Simulation summary

* Mn2LaBa2O7 in I4/mmm, No. 139: PBE+U largest atomic spin magnetic moment 3.580 μ_B
* HfTiV2O8 in Imm2, +0.8% biaxial strain in the (001) plane: DFT-HSE06 largest atomic spin magnetic moment 0.789 μ_B
* CrCsP2Te7 in C2, No. 5, under uniaxial strain of +1% in the [100] direction: DFT-PBE largest atomic spin magnetic moment 2.853 μ_B, energy relative to the unstrained structure 0.348 meV atom⁻¹, axial stress under uniaxial loading (tensile positive) 0.283 GPa
* NdLaNa2O4 in I-4m2, No. 119, under uniaxial strain of +2% in the [110] direction: DFT-PBEsol (remark: doubtful: the cells may be in different spin or electronic states, so their differences needn't come from the stated change) largest atomic spin magnetic moment 2.832 μ_B, energy relative to the unstrained structure -33.01 meV atom⁻¹
* BaMnF4 (barium manganese fluoride) in Cmc2_1, No. 36, alternating spin-up and spin-down (001) planes: DFT-PBE largest atomic spin magnetic moment 4.551 μ_B, energy relative to the FM-initialized state -15.14 meV per Mn atom [experimental value: BaMnF4 (Cmc21): ordered moment 4.8 μB (for Mn, neutron diffraction)]
* Mo2VLi2O8 in P1, No. 1: DFT-r2SCAN largest atomic spin magnetic moment 1.930 μ_B
* Mn3O4 in Fd-3m, at 8 GPa: WC largest atomic spin magnetic moment 3.441 μ_B [experimental value: Mn3O4 (hausmannite, I41/amd) at ambient pressure: ordered moment 3.64 μB (for Mn, 4.7 K, octahedral B site)]
* NiSeO3 (nickel selenite) in Pnma, No. 62: PBE+U largest atomic spin magnetic moment 1.790 μ_B [experimental value: ordered moment 2.11 μB (for Ni, 2.3 K, neutron powder diffraction)]
* beta-manganese dioxide: DFT-PBEsol (remark: not the ground state) largest atomic spin magnetic moment 2.664 μ_B [experimental value: ordered moment 2.34 μB (rutile, for Mn, neutron scattering)]
* TiRu2NbO8 in Cmmm: HSEsol largest atomic spin magnetic moment 0.943 μ_B
* VTe2 (vanadium ditelluride), atomically thin sheet: DFT-HSE06 largest atomic spin magnetic moment 1.502 μ_B
* NiClI, atomically thin sheet, under an in-plane biaxial strain of +1.2%: LDA+U (remark: doubtful) largest atomic spin magnetic moment 1.532 μ_B
* CsSi3VO9 in P-6c2, No. 188: DFT-r2SCAN largest atomic spin magnetic moment 0.000 μ_B
* NiSr2P2O8 in C2/m, No. 12: PBE+U largest atomic spin magnetic moment 1.800 μ_B
* Ni4Hf4Si7 in I4/mmm, No. 139: DFT-PBE largest atomic spin magnetic moment 0.000 μ_B
* EuCO3 (europium(II) carbonate) in R3m, No. 160, cell parameters taken from BaCO3: DFT-HSE06 largest atomic spin magnetic moment 6.739 μ_B